Formula	Symmetry	System	Functional	Result	expt.
Sr2NiNbO6 (strontium nickel niobium oxide)	P4/m	bands: r2scan, kelvin: 600	r2SCAN+DMFT on the frontier bands at 600 K, paramagnetic	paramagnet's gap by DMFT on the frontier bands 0.0 eV; paramagnet's lasting local moment along one axis by DMFT on the frontier bands 0.7 μB; instantaneous local moment along one axis by DMFT on the frontier bands 1.02 μB	-
intermetallic Gd3Pd2Au7	P4/mmm	-	r2SCAN meta-GGA	magnetic moment 0.00 μB/atom	-
Ti6Nb7Mo3Cu2	P4mm	compare: mixture	DFT (PBE)	volume in PBE 16.61 Å³ per atom; formation energy in PBE -0.050 eV per atom	-
VCoRhSi (vanadium cobalt rhodium silicide)	F-43m	-	r2SCAN meta-GGA	formation energy -0.52 eV/atom	-
Sc3Zr5Co4Si8	Pm	-	PBEsol, quasi-harmonic to first order	mean linear thermal expansion at 300 K by PBEsol 7.9 10⁻⁶/K; mean linear thermal expansion from 300 to 1000 K by PBEsol 8.8 10⁻⁶/K; mean Grüneisen parameter at 300 K by PBEsol 1.49; thermal pressure coefficient at 300 K by PBEsol 3.54 MPa/K	-
SnBr2	P42/mnm	-	r2SCAN+rVV10	formation energy -0.77 eV/atom	SnBr2 (Pnma): formation enthalpy = -0.888 eV/atom (298 K)
AgAuIn2Te4 (silver gold indium telluride)	Pbam	-	r2SCAN+rVV10	volume 31.3 Å³/atom	-
intermetallic NpTc2Al	Fm-3m	-	r2SCAN meta-GGA	formation energy -0.29 eV/atom	-
BiTeI	P42/mmc	-	HSE06 hybrid DFT	calculated band gap 0.89 eV	BiTeI (trigonal polar layered, P3m1): band gap = 0.36 eV (optical spectroscopy)
intermetallic Mn6Be7	I4/mmm	-	r2SCAN meta-GGA	volume 10.0 Å³/atom	-
K3AsS4 (potassium tetrathioarsenate)	Pnma	-	r2SCAN+rVV10	formation energy -1.06 eV/atom	-
Rb2Cu3AlF12	C2	-	r2SCAN meta-GGA	largest atomic moment 1.04 μB; magnetisation 0.00 T; lead of parallel spins over the best other order -17 meV per magnetic atom	-